First-principles data

Compound  Space group  Case  expt.  Method  Remark  Result
Fe₂Ti₂Zr₂As₃  Ima2  -  -  SevenNet-l3i5 (machine-learned potential)  -  mean atomic volume 15.8 Å3/atom
BaCaMn8As4  P2/m  -  -  HSE06 hybrid DFT  doubtful: it includes the strain energy of another functional's geometry  formation energy per atom -0.41 eV per atom
Hf₂ZrN  P4/nmm  -  -  DFT-LDA  doubtful: it includes the strain energy of another functional's geometry  formation energy per atom -1.09 eV per atom
In₅AuSc  P4/mmm  -1% [001] uniaxial strain  -  WC  -  N(E) within ~0.2 eV of E_F 0.438 states/eV per atom
InCu₂BaSe₃S  Cm  -  -  r2SCAN meta-GGA  -  N(E) within ~0.2 eV of E_F 0.389 states/eV per atom
ordered Fr₄Zr₀.₅Ti₀.₅Te₄  Amm2  -  -  r2SCAN meta-GGA  doubtful  hole effective mass (harmonic mean over directions) 1.777 mₑ
Mg₂CaS₃  C2/c  -  -  HSE06 hybrid DFT  -  crystallographic density D_x 2.635 g cm⁻³; nearest-neighbor distance averaged over all atoms 2.607 Å; lattice constant a 6.566 Å; lattice parameter b 11.45 Å; c-axis length 6.555 Å; β angle of the conventional unit cell 109.0 °
Pt₇W  I4/mmm  -  -  LAK  -  formation energy per atom -0.15 eV per atom
nickel tantalate  Cmmm  -  -  HSE06 hybrid DFT  not the ground state; doubtful: it includes the strain energy of another functional's geometry  formation energy per atom -2.62 eV per atom
GdPd2Si2  I4/mmm  -1.5% uniaxial strain along [001]  -  PBEsol+SOC  -  N(E) within ~0.2 eV of E_F 0.524 states/eV per atom; largest local spin magnetic moment μ_spin 6.759 μ_B; largest magnitude of the atomic orbital moment μ_L 0.045 μ_B
α-Sn  Fd-3m  -  volume 34.19 Å³/atom (diffraction)  r2SCAN meta-GGA  -  mean atomic volume 35.4 Å3/atom
MoNbB  Cmcm  -  -  DFT (PBEsol)  -  mean atomic volume 12.6 Å3/atom
ordered Sc₀.₇₅In₀.₂₅N  Pm-3m  (001) in-plane biaxial strain of +2%, no out-of-plane cell relaxation  -  PBE0  -  calculated electronic band gap 2.14 eV
Si₂CN₄  Aea2  uniaxial ε_[010] = +1%, ε_⊥ = 0  -  r2SCAN meta-GGA  -  effective mass of electrons 0.98 mₑ
GaAuNa₂F₆  C2/m  (100)-plane biaxial strain: +1%  -  HSE06 hybrid DFT  -  calculated electronic band gap 4.53 eV
InTlF6  P-3  -  -  r2SCAN meta-GGA  doubtful: it relaxed to a cell whose proportions differ from the given one's by over 8%  hole effective mass (harmonic mean over directions) 3.092 mₑ; relative energy vs. R-3 ordering -2.075 meV per atom